When an ultrathin sheet of 2H ε-GaSe (3 monolayers) is calculated with HSE06@PBE, the ionization energy is 5.67 eV. When GaSe (P-6m2) is measured, the ionisation energy is 5.4 eV (ultraviolet photoemission in ultrahigh vacuum).

We ran r²SCAN+D3(BJ) on an ultrathin sheet of Hf2SSe3 (space group Pm) (1L nanosheet) and found that its ionization energy is 5.98 eV.

We ran LAK on a (11-20)-oriented film of RbSrCO3F (t ≈ 8 Å, outermost O atoms replaced with Se) and found that its ionization energy is 5.27 eV.

We ran r²SCAN+D3(BJ) on a sheet of BiSbTe3 and found that its ionization energy is 5.41 eV.

We ran LDA on an ultrathin sheet of BN (space group Fmm2) (4 monolayers) and found that its ionization energy is 5.99 eV.

We ran r²SCAN on the (100) facet of ThOSe (space group P4/nmm) (8.0 Å slab) and found that its ionization energy is 4.84 eV.

When the (100) facet of GaAlWO6 (space group P-42_1m) (9.2 Å slab) is calculated with PBE0@PBE, the ionization energy is 9.24 eV.

When an ultrathin sheet of In4TeSeS2 (space group Cm) (2 monolayers) is calculated with LDA (remark: doubtful), the ionization energy is 5.64 eV.

We ran PBE on the (010) facet of monoclinic HfO2 (5.2 Å slab) and found that its ionization energy is 3.90 eV.

We ran AM05 on the (11-20) surface of Li2TaNbO6 (space group R-3) (7.7 Å film) and found that its ionization energy is 6.79 eV.

We ran PBEsol on the (100) facet of In2Ga3As5 (space group C2) (18.5 Å slab) and found that its ionization energy is 4.77 eV.

When a sheet of Hf2ZrS4Se2 (space group C2/m) (1 layer) is calculated with vdW-DF-cx, the ionization energy is 6.01 eV.

We ran HSE06@PBE on an ultrathin sheet of brucite-type H2ZnO2 (2 monolayers) and found that its ionization energy is 5.39 eV.

We ran r²SCAN on the (11-20) facet of Pb4SnSe5 (space group R-3m) (8.7 Å slab) and found that its ionization energy is 4.75 eV.

We ran PBE0@PBE on the (100) facet of Ba2SnPbO6 (space group I4/m) (8.9 Å slab) and found that its ionization energy is 7.56 eV.

When the (001) facet of InI (space group Cmcm) (7.0 Å slab) is calculated with r²SCAN, the ionization energy is 5.47 eV.

When the (100) facet of Sr2Ca2SiGe (space group Pmn2_1) (7.4 Å slab) is calculated with PBEsol, the ionization energy is 3.04 eV.

When an ultrathin sheet of HfZrSeO5 is calculated with SCAN (remark: doubtful), the ionization energy is 5.14 eV.

We ran HSE06 on the point defect Si_Sb (site 3 of 4) in a sheet of Sb6SSe4Te4 (5.56% Si-doped) (remark: doubtful) and found that its ionization energy is 5.06 eV.

We ran HSE06@PBE on an ultrathin sheet of Li4OI2 (space group I4/mmm) (3 monolayers) and found that its ionization energy is 6.75 eV.

When the (110) facet of B1 CaO (6.8 Å slab) is calculated with PBE+D3(BJ), the ionization energy is 3.70 eV.

We ran PBE on the (100) surface of InGa2P3 (space group Imm2) (7.9 Å film) and found that its ionization energy is 5.32 eV.

We ran PBE on the (100) surface of TiSiO4 (space group Cmmm) (12.6 Å film) and found that its ionization energy is 7.56 eV.

We ran LDA on an ultrathin sheet of ε-InSe (space group P-6m2) (1L nanosheet) and found that its ionization energy is 6.21 eV.